Benchmark for Dy5C2Br9 (P21/c)

### Volume
| source | value | notes |
|---|---|---|
| r²SCAN+rVV10 | 27.88 Å³/atom | calculated |
| lab | 28.27 Å³/atom | 293 K, diffraction |